2H-Ag | BLYP | calculated band gap: 0.00 eV; vs expt.: Ag (Fm-3m): band gap 0 eV (a metal, no gap)
Al3In2N6Y (space group P3m1), substitutional O on the N site (site 1 of 6), 1-in-24 replacement | LDA (remark: doubtful) | net magnetic moment of the simulation cell (spin only): 0.001 μB | largest on-site spin moment: 0.000 μB
rutile O2Ru, neutral F interstitial defect, cell size N_atoms = 24 | PBEsol | largest atomic shift in the host crystal: 0.654 angstrom
cubic perovskite BaO3Zr, neutral missing O atom, cell size N_atoms = 40 | PBE (remark: doubtful: the moment doesn't fit the electron count, so bands are partly filled on this k-mesh) | net magnetic moment of the simulation cell (spin only): 0.695 μB | largest on-site spin moment: 0.031 μB
ordered GeS0.5Se0.5 (space group P21/m), freestanding sheet, number of layers: 2 | LDA | E_vac − E_CBM: 3.79 eV
(11-20) Cs2O surface (space group R-3m), d_slab = 8.5 Å | PBE | ionisation energy: 2.03 eV
cotunnite-type CaH2 (space group Pnma), neutral H interstitial, 24-atom cell | PBEsol | calculated widest band gap in the vicinity of the Fermi level: 1.738 eV | calculated highest occupied to lowest unoccupied eigenvalue gap: 0.192 eV
orthorhombic perovskite O3SnSr (space group Pnma) | rigid-ion Morse (force field) | V/N: 13.4 A^3/atom; vs expt.: volume 13.07 Å³/atom (diffraction)
S6TaTe2W3 (space group P3m1), substitutional Sb on the Te site (9-fold site), 1-in-6 replacement | r2SCAN+D3(BJ) | lattice constant a: 3.241 angstrom | c: 26.02 angstrom | doped-site bond distance d_avg, averaged over the 9 nearest neighbours: 3.163 angstrom | relative change in volume per atom: -0.770 %
(100) AlIn2P2Sb surface (space group Imm2), d_slab = 10.5 Å | r2SCAN (remark: doubtful: it includes the strain energy of another functional's geometry) | surface energy: 0.61 J/m2
Bi3SbTe6, neutral missing Bi atom (site 1 of 3) in a sheet, cell size N_atoms = 20 | r2SCAN | E_vac − E_F: 4.70 eV
ordered GaTe0.5Se0.5, freestanding sheet | HSE06 (remark: doubtful) | ionisation energy: 5.62 eV
Hf3TaTi4Si8 (space group Pm) | r2SCAN | DOS within ~0.4 eV of E_F: 0.367 states/eV per atom
Ba2LaSbO6 (space group C2/m) | PBE+D3(BJ) | calculated minimum direct energy gap: 3.342 eV
HfNi2Sb (space group P63/mmc) | r2SCAN | formation enthalpy: -0.56 eV/atom
Mn3Si (space group Fm-3m), neutral missing Si atom, supercell size: 32 atoms, chemical potential limit: Si-rich | PBEsol (remark: doubtful) | ΔE_f: 4.13 eV
(010) N2TaZr surface (space group C2/m), d_slab = 6.1 Å | r2SCAN (remark: doubtful: it includes the strain energy of another functional's geometry) | surface energy: 2.39 J/m2
(100) ordered W0.5Mo0.5 surface (space group Cmmm), d_slab = 9.4 Å | PBEsol | surface energy: 4.00 J/m2
Zr3Cu2Au2Pb2 (space group Amm2) | PBEsol | formation enthalpy: -0.22 eV/atom
ordered NiP0.5As0.5 (space group P-6m2) | PET-OMat-S (machine-learned potential) | V/N: 13.4 A^3/atom
Co, (111)-oriented film, thickness ≈ 14 Å, Pt substituted for the outermost Co | LDA (VWN) | total magnetic moment per atom: 1.26 μB per atom
Al3As2Ga4InSb6 (space group Pm), neutral missing Sb atom (site 6 of 6), 32-atom cell, chemical potentials of the pure elements | LDA (remark: doubtful: it includes the strain energy of another functional's geometry) | ΔE_f: 3.01 eV
SeTeW (space group R3m), freestanding sheet, number of layers: 4 | MACE-MPA-0+D3(BJ) (machine-learned potential) | cleavage energy E_cl: 0.69 J/m2
Si4TaTi (space group C2), substitutional Ga on the Si site (site 4 of 4), 1-in-20 replacement | PET-OMAD-S (machine-learned potential) | energy of substitution: 0.14 eV